## Au(111)/ZnSe(111)A contact, fit 3
r2SCAN+rVV10 with HSE06 band edges results
remark: this method failed a lab check: a barrier's change between two metals on one substrate
φ_Bn: 1.36 eV
φ_Bp: 0.979 eV
expt.: Au on ZnSe: Schottky barrier for electrons = 1.36 eV (300 K), Schottky barrier for holes = 1.34 eV (interface Fermi level relative to valence-band maximum)

## tetragonal MoO₂(100)/BaCO₃(001) contact
r2SCAN+rVV10 with HSE06 band edges results
remark: this method failed a lab check: a barrier's change between two metals on one substrate
φ_Bn: 5.24 eV
φ_Bp: 1.03 eV

## LiPb(101̄1)/InGa₃N₄(010) [wurtzite (11-20)]
r2SCAN+rVV10 results
remark: this method failed a lab check: work of separation
ideal work of separation: 1.47 J m-2

## Ba₀.₅Pb₀.₅ZrO₃/Ba₀.₅Sr₀.₅ZrO₃ grown on PbZrO₃(001)
a dielectric-dependent hybrid with spin–orbit coupling results
VBM of Ba₀.₅Pb₀.₅ZrO₃ relative to Ba₀.₅Sr₀.₅ZrO₃: 0.868 eV
calculated band gap of Ba₀.₅Pb₀.₅ZrO₃: 4.30 eV
calculated band gap of Ba₀.₅Sr₀.₅ZrO₃: 5.49 eV

## bismuth platinate pyrochlore
r2SCAN results
volume: 12.9 Å3/atom
expt.: volume = 12.68 Å³/atom (diffraction)

## Pnma MgB4(100) on P21/c Ba2Bi2O5(10-1)
r2SCAN+rVV10 results
ideal work of separation: 1.28 J m-2
minimum interfacial distance: 1.36 Å
interface dipole: 1.98 eV

## Mg(0001)/LaOCl(001)
r2SCAN+rVV10 results
remark: this method failed a lab check: a work of adhesion's change between two substrates
ideal work of separation: 0.220 J m-2
work of adhesion (lesser of the work of separation and twice the metal surface energy): 0.225 J m-2
contact angle: 131 °

## Ca/GaSb(110) interface
r2SCAN results
interfacial energy: -2.70 J m-2

## Zn(C₃H₂O₂N₃)(HCO₂) in Pca2₁
r2SCAN results
ΔE_f: -0.41 eV/atom

## Sr0.5Ca0.5TiO3/KTa0.5Sb0.5O3 on KTa0.5Sb0.5O3(001)
a dielectric-dependent hybrid with spin–orbit coupling results
VBM of Sr₀.₅Ca₀.₅TiO₃ relative to KTa₀.₅Sb₀.₅O₃: 0.760 eV
calculated band gap of Sr₀.₅Ca₀.₅TiO₃: 3.61 eV
calculated band gap of KTa₀.₅Sb₀.₅O₃: 5.05 eV

## CoGa(110)/Nb₃S₄(101̄0)
r2SCAN+rVV10 results
ideal work of separation: 1.58 J m-2
minimum interfacial distance: 2.34 Å
contact potential difference (CPD): 1.34 eV

## Rh₂O₃(010)/rhombohedral LaAlO₃(101̄4) interface, fit 2
r2SCAN+rVV10 with HSE06 band edges results
VBM of Rh₂O₃ relative to LaAlO₃: 1.67 eV
CBM of Rh₂O₃ relative to LaAlO₃: -1.01 eV

## Na(110)/MgAl₂O₄(110)
r2SCAN+rVV10 results
minimum interfacial distance: 2.25 Å
interface dipole: -0.0910 eV

## BeS(110)/cubic C(100) interface, fit 2
r2SCAN+rVV10 with HSE06 band edges results
VBM of BeS relative to C: -1.24 eV
CBM of BeS relative to C: -2.47 eV

## P-3m1 TiS2(0001) on R-3 CrCl3(0001)
r2SCAN+rVV10 results
ideal work of separation: 0.273 J m-2
minimum interfacial distance: 3.62 Å
interface dipole: 0.135 eV

## Mo₅Si₃/Si(111) interface
r2SCAN results
interfacial energy: 1.43 J m-2

## MgB₄(001)/SnS(100) interface
r2SCAN+rVV10 with HSE06 band edges results
VBM of MgB₄ relative to SnS: 0.976 eV
CBM of MgB₄ relative to SnS: 0.421 eV

## Ba2CaO3 in P-3m1
r2SCAN results
modulus of rigidity: 42 GPa
elastic modulus: 108 GPa

## CaPtO₃(001)/HfSe₂(0001), fit 2
r2SCAN+rVV10 results
minimum interfacial distance: 2.86 Å

## Fm-3m Pt(110) on P21/c Pt5Se4(001)
r2SCAN+rVV10 results
ideal work of separation: 2.60 J m-2
minimum interfacial distance: 2.46 Å
contact potential difference (CPD): 0.233 eV

## W₅Si₃(110)/TaSi₂(101̄0)
r2SCAN+rVV10 results
ideal work of separation: 3.83 J m-2
minimum interfacial distance: 2.41 Å
contact potential difference (CPD): 0.915 eV

## CaNi₄O₈ in R3̄m
r2SCAN+U results
largest site-resolved magnetic moment: 1.68 Bohr magnetons
saturation magnetization: 0.00 T
FM stabilisation energy against the most favourable competing order: -3 meV per magnetic atom

## Al(111)/MoN(101̄1), fit 4
r2SCAN+rVV10 results
ideal work of separation: 3.22 J m-2
minimum interfacial distance: 1.87 Å
contact potential difference (CPD): 0.368 eV

## BeSe(100)/CaWO₄(001)
r2SCAN+rVV10 results
ideal work of separation: 1.35 J m-2
minimum interfacial distance: 1.64 Å
interface dipole: 1.23 eV